How well do first-principles methods describe C9H10AgNO2 (P21)?

### Volume
| source | value | notes |
|---|---|---|
| r2SCAN+rVV10 | 9.19 Å³/atom | calculated |
| measured | 9.79 Å³/atom | 292 K, diffraction |